Relaxed structures from a DFT study of interstitial Fe in SnO (P4/nmm)

They can include metastable forms and reference structures, such as a clean host or a free molecule. Learned potentials proposed many of the starting structures, and made any amorphous part.

A periodic cell (FeO24Sn24, charge +3, net moment 1 μB), relaxed in HSE06 with forces of up to 0.11 eV/Å left:
49
Lattice="7.5891 -3.7946 4.7668 3.7946 7.5891 -4.7668 -3.7946 7.5891 4.7668" pbc="T T T"
Sn 6.598 6.326 -1.146
Sn 2.867 6.563 -1.143
Sn 2.85 10.479 -1.141
Sn 2.817 2.76 -1.009
O 2.952 8.506 -0.068
O 4.819 2.728 -0.009
O 0.812 2.846 0.015
O 2.864 4.638 0.034
O 6.666 4.598 -0.011
O 4.803 6.5 0.003
O 0.985 6.58 -0.036
O 8.402 6.611 -0.02
O 1.012 10.405 0.021
O 0.834 14.309 0.046
O 2.769 0.998 0.415
Sn 4.812 8.534 0.988
Sn 0.606 0.972 1.113
Sn 0.898 4.747 1.139
Sn 1.035 8.505 1.134
Sn 0.94 12.325 1.12
Sn 5.04 0.965 1.151
Sn 4.734 4.651 1.16
Sn 8.517 4.687 1.152
Fe 2.801 0.98 2.382
Sn 6.547 -0.889 3.604
Sn 6.633 2.864 3.647
Sn 6.704 6.57 3.606
Sn 2.917 6.678 3.608
Sn 2.929 10.341 3.586
Sn 6.624 10.395 3.554
Sn 2.822 3.187 3.653
Sn -0.986 6.762 3.756
O 2.772 0.991 4.335
O 6.522 -2.794 4.684
O 4.651 2.953 4.737
O 4.832 6.617 4.747
O 6.726 8.492 4.679
O 6.54 0.987 4.791
O 0.961 2.986 4.759
O 6.705 4.689 4.813
O -0.979 4.847 4.763
O 2.823 4.886 4.82
O 0.967 6.771 4.776
O 2.986 8.501 4.804
O 4.81 10.373 4.77
Sn 4.607 0.972 5.779
Sn 0.906 4.836 5.924
Sn 4.914 8.498 5.906
Sn 4.815 4.79 5.952

A periodic cell (FeO24Sn24, charge -2, net moment 2 μB), relaxed in HSE06 with forces of up to 0.16 eV/Å left:
49
Lattice="7.5891 -3.7946 4.7668 3.7946 7.5891 -4.7668 -3.7946 7.5891 4.7668" pbc="T T T"
Sn 2.833 2.815 -1.339
Sn 2.853 6.591 -1.167
Sn 6.64 6.667 -1.171
Sn 2.859 10.426 -1.137
O 4.734 2.84 -0.064
O 2.837 0.954 0.022
O 8.521 2.841 -0.001
O 0.957 2.851 0.035
O 2.838 4.737 0.02
O 10.41 4.72 -0.027
O 6.656 4.751 -0.043
O 0.926 6.669 -0.041
O 4.751 6.652 -0.02
O 2.847 8.521 -0.012
O 0.968 10.44 -0.008
O 0.93 14.201 -0.033
O 6.648 8.553 0.072
O 4.738 10.425 0.073
Sn 8.538 4.753 1.117
Sn 0.952 8.54 1.114
Sn 0.958 12.353 1.148
Sn 0.911 0.902 1.229
Sn 4.831 0.907 1.241
Sn 0.915 4.797 1.205
Sn 4.828 4.811 1.248
Sn 4.725 8.508 1.187
Fe 2.926 2.848 1.282
Sn 6.663 -0.958 3.598
Sn 6.615 2.851 3.579
Sn 2.832 6.592 3.59
Sn 6.625 6.634 3.579
Sn -0.953 6.664 3.597
Sn 2.811 10.431 3.59
Sn 6.626 10.411 3.604
Sn 2.823 2.834 3.738
O 6.625 0.959 4.707
O 0.951 6.637 4.748
O 4.732 6.623 4.743
O 2.867 8.524 4.693
O 4.75 -0.938 4.762
O 4.732 2.859 4.776
O -0.936 4.746 4.754
O 2.833 4.725 4.813
O 6.64 4.761 4.751
O 6.624 8.526 4.783
Sn 4.784 0.95 5.927
Sn 0.927 4.785 5.938
Sn 4.758 4.759 5.945
Sn 4.724 8.536 5.886

A periodic cell (FeO24Sn24, charge +2), relaxed in HSE06:
49
Lattice="7.5891 -3.7946 4.7668 3.7946 7.5891 -4.7668 -3.7946 7.5891 4.7668" pbc="T T T"
Sn 6.614 6.416 -1.153
Sn 2.867 6.58 -1.149
Sn 2.836 10.475 -1.14
Sn 2.83 2.761 -1.033
O 6.653 4.652 -0.067
O 2.926 8.515 -0.051
O 4.818 2.743 0.005
O 0.848 2.84 0.02
O 2.866 4.659 0.018
O 10.361 4.788 0.004
O 4.803 6.534 -0.011
O 0.98 6.587 -0.043
O 8.425 6.612 -0.021
O 0.997 10.417 0.029
O 0.856 14.304 0.061
O 2.797 0.975 0.306
Sn 4.804 8.538 1.014
Sn 0.697 0.979 1.141
Sn 4.743 4.672 1.136
Sn 0.908 4.751 1.135
Sn 1.009 8.505 1.135
Sn 0.939 12.333 1.14
Sn 4.962 0.95 1.157
Sn 8.5 4.705 1.153
Fe 2.823 0.966 2.386
Sn 6.572 -0.91 3.624
Sn 6.633 2.854 3.626
Sn 2.816 3.093 3.627
Sn 6.693 6.593 3.608
Sn 2.904 6.685 3.603
Sn 2.91 10.344 3.6
Sn 6.63 10.408 3.595
Sn -0.987 6.751 3.738
O 2.791 0.981 4.448
O 4.664 2.929 4.712
O 0.958 2.963 4.743
O 2.828 4.828 4.742
O 4.812 6.627 4.748
O 6.709 8.509 4.714
O 6.561 0.975 4.786
O 6.687 4.694 4.789
O -0.982 4.829 4.767
O 0.978 6.741 4.768
O 2.937 8.505 4.842
O 4.785 10.387 4.783
Sn 4.622 0.976 5.794
Sn 0.922 4.817 5.899
Sn 4.796 4.771 5.92
Sn 4.878 8.502 5.926

A periodic cell (FeO24Sn24, charge +2, net moment 4 μB), relaxed in HSE06 with forces of up to 0.10 eV/Å left:
49
Lattice="7.5891 -3.7946 4.7668 3.7946 7.5891 -4.7668 -3.7946 7.5891 4.7668" pbc="T T T"
Sn 6.61 6.323 -1.095
Sn 2.88 6.555 -1.142
Sn 2.852 10.483 -1.138
Sn 2.82 2.757 -1.042
O 2.955 8.506 -0.073
O 4.839 2.726 -0.043
O 0.805 2.854 -0.016
O 2.86 4.62 0.033
O 6.683 4.587 0.017
O 4.804 6.494 0.035
O 1.004 6.585 -0.033
O 8.418 6.622 0.014
O 1.025 10.403 0.029
O 0.817 14.308 0.014
O 2.757 0.988 0.366
Sn 4.793 8.533 1.028
Sn 0.57 0.984 1.08
Sn 5.06 0.953 1.114
Sn 0.901 4.744 1.134
Sn 1.049 8.499 1.135
Sn 0.933 12.335 1.114
Sn 4.727 4.628 1.169
Sn 8.531 4.68 1.167
Fe 2.801 0.979 2.388
Sn 6.613 10.39 3.536
Sn 6.54 -0.871 3.587
Sn 6.717 6.555 3.608
Sn 2.923 6.662 3.585
Sn 2.943 10.348 3.574
Sn 6.641 2.872 3.651
Sn 2.798 3.202 3.694
Sn -0.995 6.765 3.723
O 2.767 1 4.421
O 6.495 -2.795 4.64
O 4.66 2.963 4.746
O 4.838 6.601 4.729
O 0.975 6.764 4.737
O 6.715 8.483 4.667
O 6.536 0.998 4.791
O 0.938 2.993 4.797
O 6.714 4.691 4.837
O -0.993 4.869 4.758
O 2.81 4.899 4.847
O 3.003 8.49 4.765
O 4.816 10.365 4.78
Sn 4.622 0.989 5.813
Sn 0.885 4.859 5.939
Sn 4.915 8.483 5.897
Sn 4.812 4.793 5.963

A periodic cell (FeO24Sn24, charge +2, net moment 2 μB), relaxed in HSE06:
49
Lattice="7.5891 -3.7946 4.7668 3.7946 7.5891 -4.7668 -3.7946 7.5891 4.7668" pbc="T T T"
Sn 2.849 2.784 -1.172
Sn 2.863 6.617 -1.114
Sn 2.841 10.46 -1.1
Sn 6.577 6.74 -0.916
O 0.868 2.797 -0.111
O 4.889 2.792 -0.09
O 10.285 4.803 -0.072
O 8.508 2.869 0.024
O 2.885 4.622 -0.021
O 6.645 4.825 -0.047
O 0.998 6.57 0.005
O 2.837 8.536 -0.027
O 0.962 10.462 0.035
O 4.695 6.62 0.12
O 8.488 6.736 0.081
O 4.67 10.483 0.114
O 6.579 8.576 0.341
Sn 5.099 0.931 0.953
Sn 0.63 0.981 1.025
Sn 0.976 4.682 1.118
Sn 4.739 4.652 1.136
Sn 0.979 8.512 1.14
Sn 0.927 12.389 1.116
Sn 8.468 4.754 1.163
Sn 4.62 8.546 1.277
Fe 2.877 0.978 2.018
Sn 2.934 6.517 3.528
Sn 2.925 10.504 3.522
Sn 6.531 -0.86 3.592
Sn 6.679 6.591 3.625
Sn -0.967 6.692 3.615
Sn 6.557 10.415 3.565
Sn 6.654 2.807 3.653
Sn 2.792 2.79 3.862
O 3.002 8.487 4.593
O 4.783 6.549 4.748
O -2.966 6.732 4.699
O 1.055 6.664 4.669
O 6.628 8.538 4.71
O 6.655 0.943 4.801
O 4.751 2.817 4.816
O 2.853 4.667 4.775
O 6.701 4.684 4.772
O -0.971 4.857 4.767
O -0.892 8.538 4.769
Sn 4.793 4.727 5.921
Sn 0.922 4.835 5.915
Sn 4.804 8.506 5.859
Sn 4.798 0.978 6.035

A periodic cell (FeO24Sn24, charge +1, net moment 1 μB), relaxed in HSE06:
49
Lattice="7.5891 -3.7946 4.7668 3.7946 7.5891 -4.7668 -3.7946 7.5891 4.7668" pbc="T T T"
Sn 2.863 2.788 -1.185
Sn 2.845 6.636 -1.111
Sn 2.838 10.451 -1.099
Sn 6.601 6.827 -0.928
O 0.893 2.776 -0.128
O 4.898 2.836 -0.112
O 10.277 4.785 -0.063
O 6.644 4.878 -0.079
O 8.475 2.884 0.021
O 2.882 4.646 -0.036
O 0.998 6.581 0.042
O 2.797 8.544 -0.019
O 0.944 10.481 0.04
O 4.684 6.659 0.097
O 4.671 10.445 0.109
O 6.591 8.572 0.466
Sn 5.063 0.933 0.942
Sn 0.624 0.96 1.018
Sn 0.995 4.66 1.123
Sn 4.749 4.678 1.11
Sn 0.931 12.408 1.108
Sn 8.447 4.775 1.155
Sn 0.967 8.524 1.157
Sn 4.598 8.543 1.3
Fe 2.85 0.984 1.989
Sn 2.935 6.497 3.524
Sn 2.916 10.528 3.507
Sn 6.546 -0.858 3.581
Sn 6.659 6.598 3.648
Sn -0.936 6.68 3.601
Sn 6.537 10.407 3.56
Sn 6.667 2.805 3.669
Sn 2.82 2.701 3.863
O 2.972 8.497 4.574
O 2.871 4.612 4.748
O 1.088 6.618 4.662
O -2.958 6.719 4.655
O -0.831 8.532 4.74
O 6.595 8.552 4.728
O 6.693 0.929 4.805
O 4.784 2.782 4.84
O 6.686 4.7 4.792
O -0.964 4.838 4.764
O 4.757 6.552 4.769
O 4.719 -0.838 4.857
Sn 4.769 4.708 5.928
Sn 0.939 4.808 5.905
Sn 4.757 8.519 5.859
Sn 4.833 0.965 6.077

A periodic cell (FeO24Sn24, charge +1, net moment 3 μB), relaxed in HSE06 with forces of up to 0.19 eV/Å left:
49
Lattice="7.5891 -3.7946 4.7668 3.7946 7.5891 -4.7668 -3.7946 7.5891 4.7668" pbc="T T T"
Sn 2.839 2.775 -1.182
Sn 2.843 6.6 -1.109
Sn 2.84 10.472 -1.103
Sn 6.578 6.752 -0.909
O 0.88 2.783 -0.105
O 4.9 2.825 -0.125
O 10.271 4.78 -0.095
O 8.491 2.872 0.019
O 2.867 4.609 -0.005
O 6.651 4.84 -0.048
O 2.821 8.539 -0.046
O 0.96 10.479 0.041
O 1.009 6.58 0.057
O 4.677 6.614 0.112
O 4.662 10.477 0.121
O 6.573 8.57 0.373
Sn 5.095 0.941 0.936
Sn 0.616 0.959 1.042
Sn 4.741 4.642 1.127
Sn 0.971 4.661 1.138
Sn 8.473 4.76 1.147
Sn 0.925 12.407 1.11
Sn 0.996 8.525 1.167
Sn 4.607 8.539 1.272
Fe 2.874 0.982 2.049
Sn 2.938 6.506 3.519
Sn 2.925 10.517 3.501
Sn 6.551 -0.867 3.579
Sn 6.675 6.588 3.639
Sn -0.949 6.705 3.597
Sn 6.551 10.412 3.552
Sn 6.672 2.822 3.671
Sn 2.792 2.776 3.879
O 2.999 8.493 4.536
O 1.084 6.641 4.654
O -2.964 6.716 4.664
O 6.599 8.539 4.718
O 4.707 -0.851 4.846
O 6.671 0.943 4.799
O 4.77 2.812 4.827
O 2.86 4.653 4.778
O 6.71 4.708 4.817
O -0.972 4.873 4.77
O 4.773 6.547 4.758
O -0.852 8.538 4.75
Sn 4.78 4.723 5.939
Sn 0.924 4.842 5.907
Sn 4.772 8.514 5.852
Sn 4.805 0.969 6.036

A periodic cell (FeO24Sn24, net moment 2 μB), relaxed in DD-RSH-CAM:
49
Lattice="7.5891 -3.7946 4.7668 3.7946 7.5891 -4.7668 -3.7946 7.5891 4.7668" pbc="T T T"
Sn 2.784 2.783 -1.117
Sn 2.846 6.577 -1.106
Sn 2.848 10.479 -1.102
Sn 6.654 6.72 -0.968
O 4.936 2.879 -0.126
O 6.735 4.825 -0.101
O 2.867 8.523 -0.073
O 0.827 2.778 0
O 4.723 6.569 0.039
O 0.994 10.439 0.025
O 0.79 14.318 -0.009
O 2.851 4.586 0.066
O 1.025 6.602 0.056
O 4.68 10.502 0.084
O 6.561 8.579 0.274
Sn 5.048 0.958 0.939
Sn 4.772 4.657 1.097
Sn 8.496 4.745 1.128
Sn 1.015 8.523 1.129
Sn 0.923 12.396 1.116
Sn 0.307 0.947 1.234
Sn 0.962 4.669 1.168
Sn 4.646 8.536 1.208
Fe 2.721 1.011 1.978
Sn 2.92 6.523 3.544
Sn 2.944 10.49 3.516
Sn 6.586 -0.848 3.594
Sn 6.583 10.396 3.567
Sn 6.678 2.817 3.693
Sn 6.678 6.59 3.651
Sn -0.974 6.717 3.656
Sn 2.832 2.822 3.844
O 6.413 -2.812 4.508
O 2.966 8.478 4.559
O 1.073 6.604 4.663
O 4.78 6.555 4.75
O 6.639 8.488 4.749
O -0.718 8.558 4.698
O 4.734 -0.812 4.848
O 6.677 0.99 4.843
O 4.765 2.826 4.829
O 2.882 4.672 4.788
O 6.701 4.709 4.818
O -0.994 4.882 4.798
O 4.737 10.397 4.786
Sn 4.785 4.737 5.927
Sn 0.923 4.833 5.901
Sn 4.776 8.502 5.853
Sn 4.789 0.979 6.022

A periodic cell (FeO24Sn24, charge -2), relaxed in DD-RSH-CAM:
49
Lattice="7.5891 -3.7946 4.7668 3.7946 7.5891 -4.7668 -3.7946 7.5891 4.7668" pbc="T T T"
Sn 2.813 2.934 -1.382
Sn 2.856 6.685 -1.079
Sn 2.911 10.374 -1.11
Sn 6.559 6.65 -0.794
O 0.957 2.848 -0.195
O 4.729 2.934 -0.198
O 2.814 4.748 -0.065
O 8.5 2.897 -0.048
O 0.928 6.661 -0.009
O 0.934 10.462 -0.039
O 10.481 4.668 0.05
O 6.61 4.768 0.104
O 2.836 8.558 0.08
O 4.661 6.623 0.23
O 8.581 6.586 0.17
O 4.755 10.426 0.194
O 6.646 8.488 0.54
Sn 1.061 0.948 0.824
Sn 4.7 0.998 0.777
Sn 0.971 4.693 1.1
Sn 0.922 8.577 1.125
Sn 1.004 12.404 1.07
Sn 4.643 4.658 1.185
Sn 8.587 4.693 1.228
Sn 4.671 8.567 1.386
Fe 2.925 0.864 2.384
Sn -0.883 6.538 3.402
Sn 2.886 6.554 3.543
Sn 2.843 10.531 3.547
Sn 6.535 -0.92 3.596
Sn 6.625 6.638 3.639
Sn 6.618 10.427 3.581
Sn 6.571 2.8 3.676
Sn 2.87 2.742 3.951
O -0.891 8.539 4.181
O -2.786 6.609 4.566
O 0.993 6.587 4.588
O 2.788 8.595 4.635
O -0.904 4.719 4.712
O 6.642 0.905 4.784
O 2.905 4.696 4.769
O 6.617 4.78 4.762
O 4.687 6.688 4.767
O 6.613 8.586 4.759
O 4.787 2.826 4.988
Sn 4.702 8.605 5.85
Sn 0.904 4.832 5.923
Sn 4.755 4.811 5.958
Sn 4.84 0.889 6.103

A periodic cell (FeO24Sn24, charge -2, net moment 2 μB), relaxed in DD-RSH-CAM with forces of up to 0.13 eV/Å left:
49
Lattice="7.5891 -3.7946 4.7668 3.7946 7.5891 -4.7668 -3.7946 7.5891 4.7668" pbc="T T T"
Sn 2.833 2.889 -1.245
Sn 2.92 6.568 -1.108
Sn 2.928 10.413 -1.127
Sn 6.634 6.212 -1.012
O 0.805 2.926 -0.158
O 4.744 2.814 -0.087
O 0.986 6.634 -0.06
O 3.015 8.467 -0.021
O 6.609 8.524 0.047
O 1.077 10.359 -0.003
O 6.762 4.525 0.143
O 2.813 4.669 0.051
O 4.818 6.417 0.126
O 8.506 6.557 0.052
Sn 0.854 1.027 0.903
Sn 4.779 0.999 1.076
Sn 0.869 4.752 1.093
Sn 1.016 8.503 1.137
Sn 0.994 12.319 1.101
Sn 4.666 4.604 1.245
Sn 8.659 4.649 1.198
Sn 4.834 8.532 1.18
Fe 2.715 0.929 2.707
Sn 6.498 -0.877 3.526
Sn -0.98 6.671 3.547
Sn 6.648 10.356 3.545
Sn 6.589 2.889 3.579
Sn 6.687 6.581 3.604
Sn 2.833 6.706 3.589
Sn 2.908 10.338 3.611
Sn 2.786 3.27 3.681
O 6.627 -2.851 4.628
O -1.078 8.604 4.553
O 6.499 1.038 4.692
O -0.968 4.806 4.719
O -2.89 6.659 4.709
O 4.802 6.658 4.713
O 0.87 6.751 4.722
O 6.761 8.446 4.709
O 4.653 3.033 4.772
O 6.69 4.749 4.808
O 4.869 10.318 4.759
O 0.948 2.988 4.893
O 2.787 4.945 4.908
O 2.86 8.53 4.857
Sn 4.66 1 5.871
Sn 4.837 8.505 5.937
Sn 4.791 4.838 5.955
Sn 0.866 4.864 5.98

A periodic cell (FeO24Sn24, charge -1, net moment 1 μB), relaxed in DD-RSH-CAM:
49
Lattice="7.5891 -3.7946 4.7668 3.7946 7.5891 -4.7668 -3.7946 7.5891 4.7668" pbc="T T T"
Sn 2.785 2.79 -1.14
Sn 2.845 6.576 -1.122
Sn 2.828 10.475 -1.137
Sn 6.653 6.738 -0.946
O 10.2 4.781 -0.232
O 4.949 2.884 -0.11
O 6.725 4.846 -0.075
O 2.846 8.528 -0.083
O 0.84 2.776 -0.029
O 0.969 10.443 0.033
O 0.784 14.315 -0.036
O 8.511 2.822 0.051
O 2.86 4.592 0.058
O 1.023 6.596 0.053
O 4.712 6.587 0.055
O 4.666 10.493 0.066
O 6.557 8.59 0.315
Sn 5.052 0.942 0.925
Sn 4.777 4.663 1.106
Sn 1.017 8.526 1.13
Sn 0.922 12.403 1.12
Sn 0.325 0.951 1.25
Sn 0.973 4.662 1.173
Sn 8.495 4.75 1.157
Sn 4.63 8.551 1.222
Fe 2.738 0.995 1.974
Sn 2.929 6.514 3.531
Sn 6.579 10.413 3.544
Sn 2.952 10.495 3.517
Sn 6.581 -0.852 3.593
Sn 6.675 6.594 3.638
Sn -0.99 6.706 3.635
Sn 6.688 2.807 3.686
Sn 2.833 2.808 3.846
O 2.972 8.477 4.543
O 1.09 6.593 4.664
O 6.617 8.498 4.734
O -0.698 8.555 4.664
O 6.684 0.983 4.848
O 4.776 2.816 4.817
O 2.883 4.65 4.796
O 6.705 4.701 4.807
O -0.994 4.881 4.798
O 4.769 6.537 4.751
O 4.738 -0.798 4.866
Sn 4.796 4.727 5.935
Sn 0.926 4.822 5.904
Sn 4.78 8.503 5.863
Sn 4.804 0.987 6.05

A periodic cell (FeO24Sn24, charge -1, net moment 3 μB), relaxed in DD-RSH-CAM with forces of up to 0.14 eV/Å left:
49
Lattice="7.5891 -3.7946 4.7668 3.7946 7.5891 -4.7668 -3.7946 7.5891 4.7668" pbc="T T T"
Sn 3.9 8.487 -3.353
Sn 2.752 2.811 -1.107
Sn 2.857 6.541 -1.083
Sn 2.867 10.499 -1.093
Sn 6.697 6.736 -1.011
O 6.725 4.846 -0.151
O 4.971 2.887 -0.09
O 2.861 8.524 -0.076
O 0.844 2.898 -0.043
O 1.038 6.604 0.042
O 4.738 6.603 0.028
O 1.002 10.447 -0.019
O 0.801 14.204 -0.04
O 8.55 2.829 0.057
O 2.896 4.61 0.093
O 4.695 10.472 0.089
O 6.596 8.578 0.265
Sn 5.032 0.976 0.975
Sn 4.835 4.685 1.093
Sn 1.017 8.525 1.108
Sn 0.91 12.379 1.105
Sn 0.957 4.657 1.176
Sn 8.51 4.744 1.22
Sn 4.668 8.525 1.204
Fe 2.583 1.014 1.898
Sn 2.956 10.514 3.537
Sn 6.608 -0.861 3.583
Sn 2.904 6.538 3.563
Sn 6.651 6.593 3.63
Sn 6.588 10.412 3.565
Sn 6.681 2.804 3.665
Sn -0.993 6.711 3.669
Sn 2.829 2.804 3.811
O 6.465 -2.813 4.404
O 2.969 8.48 4.585
O 1.072 6.607 4.698
O -0.703 8.574 4.67
O 4.76 2.833 4.804
O 2.862 4.651 4.786
O 6.701 4.712 4.798
O -0.949 4.833 4.787
O 4.749 6.527 4.76
O 6.6 8.445 4.782
O 4.77 -0.813 4.85
O 6.669 1.031 4.868
Sn 4.778 4.724 5.906
Sn 0.944 4.818 5.91
Sn 4.763 8.509 5.881
Sn 4.8 0.979 6.01

A periodic cell (FeO24Sn24, charge +3, net moment 1 μB), relaxed in DD-RSH-CAM:
49
Lattice="7.5891 -3.7946 4.7668 3.7946 7.5891 -4.7668 -3.7946 7.5891 4.7668" pbc="T T T"
Sn 6.604 6.31 -1.097
Sn 2.871 6.553 -1.125
Sn 2.858 10.481 -1.124
Sn 2.814 2.757 -0.999
O 2.96 8.501 -0.073
O 4.829 2.729 -0.025
O 0.791 2.854 0.002
O 2.859 4.62 0.043
O 6.682 4.582 0.004
O 4.796 6.483 0.015
O 0.994 6.582 -0.032
O 8.41 6.616 -0.005
O 1.023 10.401 0.019
O 0.818 14.306 0.025
O 2.755 1.005 0.397
Sn 4.806 8.531 0.987
Sn 0.575 0.973 1.069
Sn 5.066 0.963 1.113
Sn 0.894 4.744 1.122
Sn 8.527 4.676 1.133
Sn 1.046 8.504 1.114
Sn 0.937 12.328 1.099
Sn 4.729 4.638 1.15
Fe 2.794 0.985 2.389
Sn 6.539 -0.881 3.611
Sn 6.715 6.565 3.62
Sn 2.918 6.668 3.619
Sn 2.933 10.343 3.591
Sn 6.622 10.386 3.552
Sn 6.637 2.871 3.667
Sn 2.815 3.205 3.706
Sn -0.988 6.764 3.762
O 2.765 1.003 4.378
O 6.502 -2.797 4.647
O 4.838 6.607 4.736
O 6.721 8.482 4.67
O 6.532 1 4.784
O 0.948 2.997 4.782
O 4.658 2.971 4.751
O 6.717 4.693 4.821
O -0.984 4.866 4.768
O 2.818 4.903 4.846
O 0.968 6.774 4.769
O 3.002 8.495 4.774
O 4.817 10.361 4.762
Sn 4.616 0.98 5.781
Sn 0.895 4.848 5.922
Sn 4.825 4.798 5.944
Sn 4.919 8.492 5.878

A periodic cell (FeO24Sn24, charge +3, net moment 3 μB), relaxed in DD-RSH-CAM with forces of up to 0.11 eV/Å left:
49
Lattice="7.5891 -3.7946 4.7668 3.7946 7.5891 -4.7668 -3.7946 7.5891 4.7668" pbc="T T T"
Sn 6.611 6.314 -1.07
Sn 2.879 6.544 -1.125
Sn 2.862 10.483 -1.121
Sn 2.814 2.754 -1.025
O 2.969 8.492 -0.08
O 4.837 2.73 -0.044
O 0.777 2.866 -0.019
O 2.856 4.603 0.049
O 6.696 4.58 0.011
O 4.797 6.471 0.031
O 1 6.584 -0.031
O 8.415 6.625 0.02
O 1.032 10.397 0.025
O 0.804 14.3 0.003
O 2.74 1.009 0.342
Sn 0.563 0.979 1.036
Sn 4.803 8.527 1.013
Sn 5.076 0.96 1.091
Sn 0.889 4.741 1.117
Sn 8.537 4.669 1.132
Sn 1.062 8.501 1.121
Sn 0.935 12.334 1.098
Sn 4.724 4.625 1.156
Fe 2.79 0.991 2.384
Sn 6.615 10.375 3.541
Sn 6.525 -0.868 3.609
Sn 6.724 6.555 3.614
Sn 2.92 6.653 3.614
Sn 2.939 10.348 3.586
Sn 6.637 2.879 3.672
Sn 2.803 3.208 3.745
Sn -0.993 6.769 3.737
O 2.761 1.016 4.44
O 6.491 -2.799 4.62
O 4.845 6.594 4.728
O 0.964 6.777 4.749
O 6.722 8.466 4.667
O 6.525 1.015 4.782
O 0.932 3 4.809
O 4.665 2.988 4.767
O 6.734 4.695 4.835
O -0.993 4.883 4.764
O 3.009 8.486 4.756
O 4.822 10.35 4.765
O 2.814 4.908 4.868
Sn 4.619 0.989 5.807
Sn 0.88 4.862 5.923
Sn 4.92 8.483 5.873
Sn 4.836 4.802 5.955

A periodic cell (FeO24Sn24, charge -2, net moment 2 μB), relaxed in DD-RSH-CAM with forces of up to 0.12 eV/Å left:
49
Lattice="7.5891 -3.7946 4.7668 3.7946 7.5891 -4.7668 -3.7946 7.5891 4.7668" pbc="T T T"
Sn 2.834 2.813 -1.364
Sn 2.849 6.599 -1.158
Sn 6.649 6.673 -1.172
Sn 2.844 10.426 -1.113
O 4.736 2.836 -0.074
O 2.834 0.946 0.007
O 0.955 2.852 0.004
O 2.837 4.747 0.004
O 10.412 4.719 -0.043
O 6.655 4.759 -0.046
O 0.922 6.671 -0.035
O 4.762 6.66 -0.021
O 2.848 8.521 0
O 0.961 10.439 0.002
O 0.92 14.2 -0.04
O 6.648 8.55 0.09
O 4.731 10.426 0.094
Sn 0.901 4.818 1.145
Sn 8.547 4.75 1.098
Sn 0.956 8.546 1.12
Sn 0.953 12.354 1.144
Sn 0.893 0.882 1.161
Sn 4.851 0.884 1.164
Sn 4.854 4.838 1.181
Sn 4.716 8.505 1.194
Fe 2.922 2.856 1.296
Sn 6.661 -0.952 3.603
Sn 6.609 2.864 3.598
Sn 2.848 6.582 3.602
Sn 6.626 6.627 3.605
Sn -0.956 6.656 3.604
Sn 2.812 10.427 3.593
Sn 6.619 10.398 3.599
Sn 2.819 2.832 3.834
O 6.625 0.964 4.72
O 2.865 8.515 4.702
O 4.752 -0.933 4.762
O 4.734 2.858 4.798
O -0.938 4.748 4.768
O 2.831 4.722 4.835
O 6.637 4.759 4.769
O 0.962 6.631 4.757
O 4.732 6.617 4.754
O 6.623 8.523 4.775
O 4.725 10.429 4.757
Sn 4.786 0.939 5.937
Sn 0.917 4.786 5.95
Sn 4.74 8.541 5.879
Sn 4.769 4.768 5.961

A periodic cell (FeO24Sn24, charge +2), relaxed in DD-RSH-CAM with forces of up to 0.14 eV/Å left:
49
Lattice="7.5891 -3.7946 4.7668 3.7946 7.5891 -4.7668 -3.7946 7.5891 4.7668" pbc="T T T"
Sn 6.613 6.383 -1.121
Sn 2.867 6.566 -1.135
Sn 2.839 10.484 -1.124
Sn 2.825 2.755 -1.002
O 2.936 8.512 -0.067
O 4.828 2.737 0
O 0.83 2.84 0.018
O 2.862 4.646 0.031
O 6.664 4.629 -0.044
O 10.334 4.786 -0.03
O 4.803 6.517 -0.005
O 0.988 6.592 -0.039
O 8.423 6.609 -0.018
O 1.004 10.414 0.024
O 0.84 14.303 0.053
O 2.785 0.979 0.341
Sn 4.802 8.536 0.986
Sn 0.653 0.976 1.109
Sn 4.997 0.95 1.133
Sn 4.737 4.662 1.132
Sn 8.509 4.694 1.139
Sn 0.895 4.752 1.116
Sn 1.029 8.508 1.12
Sn 0.935 12.329 1.119
Fe 2.813 0.97 2.387
Sn 6.566 -0.904 3.631
Sn 6.641 2.868 3.644
Sn 6.7 6.582 3.615
Sn 2.912 6.679 3.619
Sn 2.917 10.345 3.61
Sn 6.627 10.399 3.591
Sn 2.814 3.132 3.663
Sn -0.988 6.76 3.77
O 2.783 0.987 4.426
O 4.667 2.944 4.716
O 0.956 2.972 4.75
O 4.824 6.621 4.743
O 6.704 8.5 4.699
O 6.548 0.985 4.775
O 6.698 4.699 4.807
O -0.986 4.845 4.773
O 2.825 4.854 4.769
O 0.983 6.748 4.77
O 2.959 8.502 4.82
O 4.795 10.377 4.779
Sn 4.617 0.98 5.766
Sn 0.915 4.824 5.891
Sn 4.804 4.779 5.918
Sn 4.887 8.495 5.906

A periodic cell (FeO24Sn24, charge +2, net moment 4 μB), relaxed in DD-RSH-CAM:
49
Lattice="7.5891 -3.7946 4.7668 3.7946 7.5891 -4.7668 -3.7946 7.5891 4.7668" pbc="T T T"
Sn 6.613 6.313 -1.058
Sn 2.878 6.55 -1.123
Sn 2.858 10.484 -1.12
Sn 2.818 2.757 -1.029
O 4.847 2.728 -0.051
O 2.96 8.504 -0.075
O 0.79 2.853 -0.025
O 2.855 4.609 0.04
O 6.693 4.582 0.026
O 4.803 6.481 0.042
O 1.006 6.586 -0.029
O 8.421 6.62 0.023
O 1.03 10.405 0.025
O 0.806 14.304 -0.001
O 2.748 0.989 0.348
Sn 0.557 0.98 1.039
Sn 4.791 8.532 1.017
Sn 5.074 0.954 1.081
Sn 0.894 4.74 1.115
Sn 1.055 8.504 1.12
Sn 0.933 12.337 1.094
Sn 4.72 4.621 1.159
Sn 8.538 4.672 1.153
Fe 2.795 0.982 2.387
Sn 6.607 10.379 3.54
Sn 6.531 -0.869 3.598
Sn 6.719 6.556 3.62
Sn 2.927 6.654 3.6
Sn 2.947 10.353 3.583
Sn 6.643 2.878 3.669
Sn 2.8 3.212 3.738
Sn -0.993 6.765 3.736
O 2.766 1.005 4.445
O 6.485 -2.8 4.625
O 4.841 6.599 4.728
O 0.979 6.767 4.733
O 6.711 8.477 4.667
O 6.529 1.004 4.783
O 0.935 3.001 4.809
O 4.665 2.975 4.756
O 6.721 4.698 4.841
O -0.996 4.879 4.762
O 3.01 8.489 4.752
O 4.819 10.359 4.776
O 2.809 4.907 4.862
Sn 4.627 0.991 5.802
Sn 0.88 4.866 5.927
Sn 4.916 8.482 5.879
Sn 4.824 4.801 5.956
